DFT results

## rhombohedral neodymium aluminate
DFT (PBEsol) results
volume: 10 Å³ per atom
observed: volume 10.69 Å³/atom (diffraction)

## Pt5CdP (P4/mmm)
DFT (PBE) results
density of states within about 0.4 eV of the Fermi level: 0.407 states/eV per atom